{"compound": "wurtzite GaSb", "space_group": "P63mc", "system": "(11-20) surface, 4.4 Å film", "method": "SevenNet-0 (machine-learned potential)", "surface energy per unit area [J m⁻²]": 0.28}
{"compound": "Al3Ir", "space_group": "P63/mmc", "system": "Mo substituting for Al, 1 in 36", "method": "revPBE", "density of states N(E) averaged over approximately E_F ± 0.4 eV [states/eV per atom]": 0.336}
{"compound": "Y2ClF", "space_group": "R3m", "method": "PET-MAD-S 1.6 (machine-learned potential)", "Voigt–Reuss–Hill shear modulus [GPa]": 26.28, "aggregate Young's modulus Y (VRH) [GPa]": 67.69, "C11 [GPa]": 97.06, "C12 [GPa]": 41.05, "C13 [GPa]": 30.56, "C33 [GPa]": 82.93}
{"compound": "RbAu", "space_group": "Pm-3m", "method": "TPSS", "computed energy band gap [eV]": 0.42}
{"compound": "α-Fe", "system": "(111) face, 5.6 Å thick layer", "method": "optB88-vdW", "magnetic moment per atom [μB/atom]": 2.36}
{"compound": "BN", "space_group": "P-6m2", "system": "2D slab, thickness of 3 layers", "experiment": "BN (cubic, F-43m): electron affinity = -0.3 eV", "method": "rev-vdW-DF2", "electron affinity [eV]": 1.56}
{"compound": "HfZrP2Cl2", "space_group": "Pm", "method": "PET-OMat-S+D3(BJ) (machine-learned potential)", "K_0 [GPa]": 33}
{"compound": "MgZn5O6", "space_group": "P3m1", "system": "neutral O vacancy (site 4 of 6), 36-atom cell", "method": "DFT (PBE)", "computed largest spacing between adjacent energy levels near the Fermi level [eV]": 1.196, "computed energy gap between occupied and unoccupied states [eV]": 1.196}
{"compound": "rutile VO2", "space_group": "P42/mnm", "system": "(100) surface, 4.5 Å film", "experiment": "VO2 (P21/c): work function = 4.81 eV", "method": "DFT (PBE)", "electron work function [eV]": 5.35}
{"compound": "SnGeSTe", "space_group": "R3m", "system": "(11-20) face, 8.2 Å thick layer", "method": "DFT (PBEsol)", "electron affinity [eV]": 4.06}
{"compound": "NbW2MoSe8", "space_group": "P-6m2", "system": "selenium-site phosphorus (P_Se) (site 3 of 4), 1-in-24 replacement", "method": "PBE+D3(BJ)", "remark": "doubtful", "density of states N(E) averaged over approximately E_F ± 0.4 eV [states/eV per atom]": 0.295}
{"compound": "α-HGaO2", "experiment": "HGaO2 (Pnma): band gap = 5.27 eV (film)", "method": "HSE06@PBE", "computed energy band gap [eV]": 5.36}
{"compound": "In2GaP2As", "space_group": "Imm2", "system": "(010) face, 18.4 Å thick layer", "method": "rev-vdW-DF2", "E_vac − E_VBM [eV]": 5.08}
{"compound": "C49 HfSi2", "space_group": "Cmcm", "method": "r2SCAN meta-GGA", "density of states N(E) averaged over approximately E_F ± 0.2 eV [states/eV per atom]": 0.203}
{"compound": "Mg3P2", "space_group": "Pn-3m", "system": "(111) face, 10.4 Å thick layer", "method": "DFT (PBE)", "electron affinity [eV]": 3.03}
{"compound": "Ga3PAs2", "space_group": "P3m1", "system": "neutral arsenic vacancy (V_As) (site 1 of 4), supercell of 36 atoms", "method": "DFT (PBE)", "mean radial displacement of the defect's first coordination shell (positive outward) [Å]": -0.243, "largest displacement of a host atom [Å]": 0.383}
{"compound": "ordered In0.5Ga0.5N", "space_group": "P3m1", "system": "gallium-site zinc (Zn_Ga), 1-in-9 replacement", "method": "AM05", "remark": "doubtful: it includes the strain energy of another functional's geometry", "substitution energy E_sub [eV]": 2.02}
{"compound": "Ti3VMn4B4", "space_group": "Amm2", "method": "SevenNet-l3i5 (machine-learned potential)", "K_0 [GPa]": 269}
{"compound": "scotlandite (PbSO3)", "system": "(010) face, 8.0 Å thick layer", "method": "DFT (PBEsol)", "E_vac − E_VBM [eV]": 6.02}
{"compound": "Ga5Al3Se6S2", "space_group": "P3m1", "method": "HSE06@PBE", "computed largest spacing between adjacent energy levels near the Fermi level [eV]": 1.692, "computed energy gap between occupied and unoccupied states [eV]": 1.692}
{"compound": "PbSn3O8", "space_group": "Cmmm", "system": "(100) face, 3.4 Å thick layer", "method": "SevenNet-0 (machine-learned potential)", "surface energy per unit area [J m⁻²]": 1.21}
{"compound": "ordered InSe0.5S0.5", "space_group": "P-3m1", "method": "PBE+D3(BJ)", "remark": "without LO-TO splitting", "highest optical phonon frequency at Γ [1/cm]": 275}
{"compound": "W2Mo2S5Se3", "system": "I substituting for Se (site 2 of 3) in a sheet, 16.7% I", "method": "DFT-LDA", "remark": "doubtful", "E_vac − E_VBM [eV]": 4.15}
{"compound": "purple plague (AuAl2)", "space_group": "Fm-3m", "system": "(110) surface, 4.3 Å film", "method": "SevenNet-l3i5 (machine-learned potential)", "surface energy per unit area [J m⁻²]": 1.06}
{"compound": "MgTiCu2", "space_group": "P4/mmm", "system": "(110) face, 6.6 Å thick layer", "method": "DFT (PBE)", "remark": "doubtful", "spin polarization near the Fermi level [%]": 18.65}
{"compound": "MoRu", "space_group": "P-6m2", "system": "(11-20) surface, 9.6 Å film", "method": "DFT (PBEsol)", "density of states N(E) averaged over approximately E_F ± 0.2 eV [states/eV per atom]": 1.022}
{"compound": "monoclinic HfO2", "space_group": "P2_1/c", "system": "neutral hafnium interstitial (Hf_i), supercell of 24 atoms", "experiment": "undoped HfO2 (monoclinic, P21/c): band gap = 5.7 eV", "method": "HSE06@PBE", "computed largest spacing between adjacent energy levels near the Fermi level [eV]": 3.360, "computed energy gap between occupied and unoccupied states [eV]": 0.837}
{"compound": "ordered NiGe0.25Si0.75", "space_group": "R3", "method": "DFT-LDA", "density of states N(E) averaged over approximately E_F ± 0.4 eV [states/eV per atom]": 0.395}
{"compound": "MnP-type IrSi", "space_group": "Pnma", "experiment": "volume = 13.99 Å³/atom (diffraction)", "method": "DFT (PBEsol)", "average volume per atom [Å³ per atom]": 14.0}
{"compound": "InAlS3", "space_group": "P6_3/mmc", "system": "neutral sulfur vacancy (V_S) (3-fold site), supercell of 30 atoms", "method": "HSE06@PBE", "computed largest spacing between adjacent energy levels near the Fermi level [eV]": 1.504, "computed energy gap between occupied and unoccupied states [eV]": 1.504}
{"compound": "Pb3SSeTe", "space_group": "P3m1", "system": "(11-20) face, 8.6 Å thick layer", "method": "MACE-MPA-0 (machine-learned potential)", "surface energy per unit area [J m⁻²]": 0.20}
{"compound": "Mn2Sb", "space_group": "P4/nmm", "system": "(100) face, 9.7 Å thick layer", "method": "DFT (PBEsol)", "remark": "not the ground state", "average nearest-neighbor distance ⟨d_NN⟩ [Å]": 2.506, "geometric slab thickness excluding atomic radii [Å]": 7.868, "shortest interatomic distance [Å]": 2.349}